First-principles data

According to PBE, the Cd2ClP(11-20) surface [P3m1] (8.6 Å thick layer) has an ionization energy of 5.2 eV.
According to LDA, a (110) slab of boron phosphide (approx. thickness 8 Å, As instead of the outermost P) has an ionization energy of 5.4 eV.
According to PBEsol+U, the (1 0 0) surface plane of titanium dioxide(B) [C2/m] (11.5 Å thick layer) has an ionization energy of 7.4 eV. Experiment gives TiO2 (anatase, I41/amd) an ionisation energy of 7.3 eV (valence band maximum relative to vacuum).
According to LDA, a nanosheet of MoS3Se3W2 [Cm] (thickness of 2 layers) (remark: doubtful) has an electron affinity of 4.5 eV.
According to LDA, the AgNaO4Sc2(0 1 0) surface [C2/m] (8.0 Å thick layer) has an electron affinity of 2.6 eV.
According to SevenNet-0 (machine-learned potential), the AlCSiTa(11-20) surface [R3m] (4.5 Å thick layer) has a surface energy of 1.8 J/m².
According to LDA, the point defect V_Si⁰ in beta-silicon nitride [P6_3/m] (28-atom host supercell, N-rich regime) (remark: doubtful: it includes the strain energy of another functional's geometry) has a formation energy of 8.4 eV.
According to PBE, the point defect S_P (site 2 of 5) in a sheet of AsGe5P5Si (S doping level: 6.67%) has a height between the outermost atoms of 5.050 Å, a mean distance from the doped site to its 3 nearest neighbours of 2.345 Å and a change in area per atom of 0.521 %.
At the r2SCAN level, NaTh [Cmmm] shows a density of 6.310 g/cm³, a mean distance to the nearest neighbour of 3.370 Å, a mean distance from Th to its 12 nearest neighbours of 3.698 Å and a mean distance from Na to its 12 nearest neighbours of 3.698 Å.
According to r2SCAN, the C3Nb2Ta(0 1 0) surface [Immm] (9.0 Å thick layer) (remark: doubtful: the k-mesh, or the interpolation on it, may be too coarse) has a density of states within about 0.2 eV of the Fermi level of 0.356 states/eV per atom.
According to PBEsol, the orthorhombic strontium zirconate(1 0 0) surface [Pnma] (5.8 Å thick layer) has an electron affinity of 1.7 eV.
According to PBE, the (11-20) surface of SnGe2 [P3m1] (8.6 Å film, hydrogen-capped) has a distance between the film's outermost nuclei other than H of 6.542 Å and a shortest distance between two atoms other than H of 2.474 Å.
At the HSE06@PBE level, a nanosheet of ordered InCl0.5Br0.5 [Amm2] (thickness of 2 layers) shows a calculated band gap of 1.9 eV.
At the PW91 level, the (100) surface of La2NiS4 [I4/mmm] (9.4 Å film) shows a work function of 5.0 eV.
According to LDA, zinc-blende indium antimonide has a volume of 34 Å³ per atom. In experiments on it, the volume is 33.98 Å³/atom (diffraction).
According to PBE, the aluminum niobate(1 0 0) surface [Cmmm] (9.5 Å thick layer) has a surface energy of 2.2 J/m².